First-principles data

When tetragonal RuMo$_2$ (I4/mmm) is calculated with BEEF-vdW, the atomic volume is 15.5 Å³ per atom.

When ZrTiN2 (P-3m1) is calculated with PBEsol+DMFT, the maximum long-time d-shell magnetic moment in the paramagnetic phase is 0.077 μB, the maximum instantaneous local moment of a d shell is 1.409 μB and the ratio of the quasiparticle effective mass to the band mass is 1.081.

We ran DFT-PBEsol on B8 BaO and found that its direction-averaged lattice contribution to the thermal conductivity at 300 K is 4.220 W/m-K, its basal-plane (⊥ c) lattice thermal conductivity at T = 300 K is 3.919 W/m-K and its direction-averaged lattice contribution to the thermal conductivity at 300 K with every element isotopically pure is 4.230 W/m-K. In experiments on BaO (Fm-3m), the thermal conductivity is 3 W/(m K) (300 K, experimental value quoted from Landolt-Börnstein).

When cubic KNaS (F$\bar{4}$3m) is calculated with DFT (LDA), the m$_e$* is 0.31 m_0.

When orthorhombic Cd$_5$LiPd$_2$ (Cmmm) is calculated with hybrid DFT (HSE06) (remark: doubtful: it relaxed to a cell whose proportions differ from the given one's by over 8%), the theoretical energy gap is 0.00 eV.

When SnPtS2Te2 (P2/m) (-3.6% uniaxial strain along [100]) is calculated with rVV10 (remark: doubtful: it relaxed to a cell whose proportions differ from the given one's by over 8%), the D(E) averaged from about 0.2 eV below to about 0.2 eV above E$_F$ is 0.296 states/eV per atom, the E$_{strain}$ is 2.521 meV/atom and the σ (uniaxial, tension positive) is -0.828 GPa.

We ran optB88-vdW on orthorhombic GaZnLa$_2$ (Pmm2) (remark: doubtful: it includes the strain energy of another functional's geometry) and found that its ΔH$_f$ is -0.44 eV atom⁻¹.

We ran DFT-PBEsol on rhombohedral Ga$_3$AlNbZr (R3m) and found that its D(E) averaged from about 0.4 eV below to about 0.4 eV above E$_F$ is 0.365 states/eV per atom, its G$_H$ is 81.95 GPa, its E$_{VRH}$ is 204.9 GPa, its maximum phonon frequency at Γ (simulation cell) is 423.4 cm-1, its excess enthalpy over a mechanical mixture of F$\bar{4}$3m ZrNbAl$_4$ and F$\bar{4}$3m ZrNbGa$_4$ is -25.31 meV/atom and its ν$_H$ is 0.250.

When trigonal Hf$_2$CN$_4$ (P$\bar{3}$m1) is calculated with hybrid DFT (HSE06), the theoretical energy gap is 3.54 eV.

When tetragonal Ni$_2$NbSi$_3$ (P$\bar{4}$m2) is calculated with r2SCAN+rVV10, the atomic volume is 14.1 Å³ per atom.

When monoclinic CdMg$_3$S$_3$Se (Cm) is calculated with DFT-PBEsol, the average ε$_∞$ is 4.762 and the polarization-averaged long-wavelength refractive index is 2.182.

When tetragonal TaVSi (P4/nmm) (on the lattice of HfTaSi) is calculated with hybrid DFT (HSE06), the D(E) averaged from about 0.2 eV below to about 0.2 eV above E$_F$ is 0.594 states/eV per atom.

We ran BEEF-vdW on tetragonal ZnCsAs (P4/nmm) (remark: without LO-TO splitting) and found that its top zone-centre optical mode is 191 cm-1.

When cubic AlLiK$_2$H$_6$ (Fm$\bar{3}$m) is calculated with DFT (r2SCAN), the ΔH$_f$ is -0.36 eV atom⁻¹.

We ran DFT (r2SCAN) on tetragonal Li$_2$NaRbTe$_2$ (P4mm) and found that its mass density is 3.427 g/cm³, its average nearest-neighbor distance is 3.007 Å, its a-axis length is 4.678 Å, its cell length c is 8.360 Å and its mean bond length between the Te site and its 4 nearest neighbours is 2.835 Å.

When orthorhombic Cd$_3$Mg$_2$S$_4$Se (Imm2) (-0.75% biaxial strain in the (001) plane) is calculated with HSEsol, the theoretical E$_g$ (direct) is 2.479 eV.